First-principles data

Crystal & Space group & System & Theory & Remark & Result & experiment \\
\hline
MgSiNSb & P3m1 & +2% uniaxial strain along [0001], other dimensions held & HSE06 & - & calculated direct band gap 0.695 eV & - \\
TiO2 (titanium(IV) oxide) & Pca21, #29 & at the lattice parameters of ZrO2 & HSE06 & - & calculated direct band gap 3.708 eV & unstrained TiO2 (anatase, I41/amd): smallest direct gap 3.98 eV (experiment quoted from earlier work) \\
Cr5Te8 & P-3m1, #164 & at 2 gigapascals & GGA-PBE & - & ΔV/V -5.564 % & - \\
γ′-trinickel aluminide & - & +2.4% strain applied along the [001] axis & r²SCAN & - & net magnetization 0.2 Bohr magnetons per atom & unstrained Ni3Al (L12, Pm-3m): saturation moment per atom 0.0575 μB \\
Ta2W2Se7Te & P1 & +2.4% uniaxial strain along [001] & revTPSS & doubtful & mean density of states in a window of roughly ±0.4 eV centred on EF 0.476 states/eV per atom & - \\
Mg3ZnO4 & Cmmm, #65 & - & GGA-PBEsol & - & formation enthalpy -2.4 eV atom⁻¹ & - \\
YGaN2 & P4/mmm, #123 & - & GGA-PBEsol & - & B0 170 GPa & - \\
Rb2Te (dirubidium telluride) & P63/mmc, #194 & at 6 gigapascals & vdW-DF-cx & - & directionally averaged hole effective mass (harmonic mean) 0.358 m_e & - \\